Simulation summary

## ScCoP in Pnma
DFT-r2SCAN results
a: 6.250 Å
b: 3.735 Å
lattice parameter c: 6.937 Å
density: 5.532 g/cm^3
mean nearest-neighbour distance: 2.399 Å
minimum interatomic distance: 2.272 Å
observed: a = 6.268, b = 3.75, c = 7.05 Å (X-ray diffraction, on the paper's own axes)

## MgCdS2 in P-4m2, (100) surface plane, 6.1 Å film
DFT-r2SCAN results
surface energy γ: 0.59 J/m²

## UAsTe in P4/nmm
PET-OMat-S (machine-learned potential) results
V/N: 25.2 A^3/atom
observed: volume 25.36 Å³/atom (diffraction)

## Mg3Ge2 in P43212, silicon at the germanium position (SiGe), 1 in 16
DFT-HSE06 results
electronic DOS in a window of about ±0.4 eV centered on the Fermi energy: 0.235 states/eV per atom

## Sn2GeSi in P-6m2, neutral lithium interstitial defect (Li_i), 32-atom cell, from the pure elements
DFT-r2SCAN results
formation energy: -0.07 eV

## Ga6Al2N5As3 in P1, neutral antisite gallium on the aluminum sublattice (GaAl) (next to 4 N), 32-atom cell
HSE12s results
electronic DOS in a window of about ±0.4 eV centered on the Fermi energy: 0.028 states/eV per atom

## Sc5CCl8 in C2/m, iodine at the chlorine position (ICl) (site 2 of 4), 1 in 16
DFT-PBEsol results
energy of substitution: 1.37 eV

## IrCo2Ga in F-43m, (110) surface plane, 8.2 Å film
HSE12s results
WF: 4.70 eV

## Nb4Co5NiAl2 in Amm2
DFT-r2SCAN results
remark: doubtful: the cell and its end members may not have kept one structure
energy relative to the composition-weighted average of Nb2Co3Al and Nb2Ni3Al in their P63/mmc forms: -3.722 meV/atom

## Sc4AuGa3 in P4/mmm, (110) surface plane, 4.7 Å film
SevenNet-l3i5 (machine-learned potential) results
surface energy γ: 0.88 J/m²

## SrLaSi4 in I-4m2, neutral Sr vacancy, 30-atom cell, from the pure elements
vdW-DF3-opt2 results
remark: doubtful: it includes the strain energy of another functional's geometry
formation energy: 3.18 eV

## CaMnRuSi2 in I-4m2
PET-OMat-S (machine-learned potential) results
ΔH_f: -0.57 eV per atom